Sr2ScBiO6 [R-3], same cell size and shape as Ba2ScBiO6 by GGA-PBEsol (remark: without LO-TO splitting) => highest phonon wavenumber at q = 0 (without LO–TO splitting) 635 cm⁻¹
Ni4Zn3Al [I4/mmm] by GGA-PBEsol (remark: without LO-TO splitting) => highest phonon wavenumber at q = 0 (without LO–TO splitting) 335 cm⁻¹
ZrSe2I2 [C2/m] by HSE06+D3(BJ) (remark: without LO-TO splitting) => highest phonon wavenumber at q = 0 (without LO–TO splitting) 333 cm⁻¹
ZnGeN2 [P63/mmc] by N12 (remark: doubtful: the cell isn't fully relaxed; without LO-TO splitting) => highest phonon wavenumber at q = 0 (without LO–TO splitting) 950 cm⁻¹ [observed: ZnGeN2 (Pna21): highest zone-centre phonon = 785.9 cm⁻¹ (single crystal, polarized micro-Raman)]